{"compound": "Hf3TiSSe7", "space_group": "P3m1", "method": "r²SCAN+D3(BJ)", "volume [A^3/atom]": 24}
{"compound": "rutile GeO2", "space_group": "P4_2/mnm", "method": "r²SCAN+D3(BJ)", "volume [A^3/atom]": 9, "expt.": "volume 9.26 Å³/atom (diffraction)"}